First-principles data

EAM (force field) predicts that L12 MgAg₃ in Pm3̄m ((001) biaxial strain, ε_∥ = +1.5%, ε_⊥ = 0) (remark: without LO-TO splitting) has a top optical phonon of 260 cm-1.
DFT (r2SCAN) gives body-centered tetragonal zinc(II) oxide ((001) biaxial strain, ε_∥ = +3%, ε_⊥ = 0) (remark: without LO-TO splitting) a top optical phonon of 556 cm-1. In the lab, unstrained ZnO (P63mc) shows a highest zone-centre phonon of 551.7 cm⁻¹ (single crystal, 10 K, inelastic neutron scattering).
PET-OMat-S (machine-learned potential) gives MnTaC₂ in Amm2 (remark: without LO-TO splitting) a top optical phonon of 765 cm-1.
DFT (PBEsol) predicts that tetrataenite (NiFe) (under biaxial strain of +3% in the (100) plane) (remark: without LO-TO splitting) has a top optical phonon of 266 cm-1.
Tersoff (force field) predicts that wurtzite SiGe in P63mc (-1.2% uniaxial strain along [11-20]) (remark: without LO-TO splitting) has a top optical phonon of 455 cm-1. In experiments on Si0.5Ge0.5 (diamond-type random alloy, Fd-3m), the highest zone-centre phonon is 490 cm⁻¹ (film, 300 K, Raman scattering).
EAM (force field) predicts that Fe7Pt4Ni3 in Pm (remark: without LO-TO splitting) has a top optical phonon of 272 cm-1.
optB88-vdW gives sudovikovite (platinum diselenide) (remark: without LO-TO splitting) a top optical phonon of 217 cm-1.
AM05 predicts that cubic zirconium mononitride ((001) biaxial strain, ε_∥ = +1.5%, ε_⊥ = 0) (remark: without LO-TO splitting) has a top optical phonon of 497 cm-1.
GFN1-xTB (tight binding) predicts that ordered GaP₀.₈As₀.₂ in Imm2 (remark: without LO-TO splitting) has a top optical phonon of 338 cm-1.
PBE+D3(BJ) gives cinnabar-type mercury oxide ([11̄00] axis strained uniaxially by +0.75%) (remark: without LO-TO splitting) a top optical phonon of 552 cm-1.
PET-OMAD-S (machine-learned potential) predicts that InB2N3 in Cm (remark: without LO-TO splitting) has a top optical phonon of 1221 cm-1.
DFT (PBE) predicts that α-CsCl in Pm-3m (remark: without LO-TO splitting) has a top optical phonon of 77 cm-1. Measurements on CsCl (Pm-3m) find a highest zone-centre phonon of 101 cm⁻¹ (film, far-infrared transmission).
DFT (PBE) predicts that dhcp aluminum (remark: without LO-TO splitting) has a top optical phonon of 314 cm-1.
MACE-MPA-0 (machine-learned potential) predicts that GeSi2C2Sn in Imm2 (remark: doubtful: it relaxed to a cell whose proportions differ from the given one's by over 8%; without LO-TO splitting) has a top optical phonon of 699 cm-1.
PBE+D3(BJ) gives In₂GaN₂As in Imm2 (remark: without LO-TO splitting) a top optical phonon of 554 cm-1.
DFT (PBE) gives a sheet of SnSSe (remark: without LO-TO splitting) a top optical phonon of 315 cm-1.
DFT (PBEsol) gives GeSi₂ in Imm2 (under biaxial strain of +0.8% in the (001) plane) (remark: without LO-TO splitting) a top optical phonon of 474 cm-1.
rev-vdW-DF2 gives CrTaS4 in P-6m2 (remark: without LO-TO splitting) a top optical phonon of 462 cm-1.
DFT (PBE) predicts that rock salt silver(I) chloride in Fm3̄m (in the NaCl lattice) (remark: without LO-TO splitting) has a top optical phonon of 69 cm-1. Experiment gives unstrained AgCl (Fm-3m) a highest zone-centre phonon of 119 cm⁻¹ (25 K, far-infrared reflection).
DFT (PBEsol) predicts that anatase-type zirconium oxide in I4₁/amd (in the SnO₂ lattice) (remark: without LO-TO splitting) has a top optical phonon of 621 cm-1. In the lab, unstrained ZrO2 (monoclinic, P21/c) shows a highest zone-centre phonon of 753 cm⁻¹ (powder, Raman spectroscopy).
MACE-MPA-0 (machine-learned potential) predicts that D022 niobium trialuminide in I4/mmm (remark: without LO-TO splitting) has a top optical phonon of 363 cm-1.
PET-OMAD-S (machine-learned potential) predicts that Ti₂Nb₂MoN₅ in Cm (remark: without LO-TO splitting) has a top optical phonon of 595 cm-1.
DFT (PBE) predicts that cristobalite-type BAsO4 in I-4 (remark: without LO-TO splitting) has a top optical phonon of 925 cm-1.
DFT (PBEsol) gives a two-dimensional crystal of molybdenum ditelluride (MoTe₂) (-1% in-plane biaxial strain) (remark: without LO-TO splitting) a top optical phonon of 297 cm-1.
r²SCAN+rVV10 predicts that tantalum ditelluride (TaTe₂) in R3̄m (remark: without LO-TO splitting) has a top optical phonon of 220 cm-1.
DFT (PBE) gives a two-dimensional crystal of TaSnS₄ (in the TaSnSe₄ lattice) (remark: without LO-TO splitting) a top optical phonon of 323 cm-1.
DFT (PBEsol) predicts that sodium molybdate (Na₂MoO₄) in Fd3̄m (remark: without LO-TO splitting) has a top optical phonon of 896 cm-1. Experimentally, Na2MoO4 (Fd-3m) has a highest zone-centre phonon of 888 cm⁻¹ (cubic spinel, powder, 300 K, Raman spectroscopy).
Tersoff (force field) predicts that silicon dicarbide (SiC₂) in P3̄m1 (under biaxial strain of -0.5% in the (0001) plane) (remark: without LO-TO splitting) has a top optical phonon of 1941 cm-1.
PET-OMat-S (machine-learned potential) gives ordered PtGe₀.₅Si₀.₅ in Pmc2₁ (remark: without LO-TO splitting) a top optical phonon of 370 cm-1.
MACE-MPA-0 (machine-learned potential) predicts that beta1-trinickel silicide (remark: without LO-TO splitting) has a top optical phonon of 300 cm-1.
GFN1-xTB (tight binding) gives Sn2GeSi in P-4m2 (at 6 GPa) (remark: without LO-TO splitting) a top optical phonon of 387 cm-1.
DFT (PBEsol) gives L12 PdCu₃ in Pm3̄m (under biaxial strain of +1% in the (001) plane) (remark: without LO-TO splitting) a top optical phonon of 249 cm-1.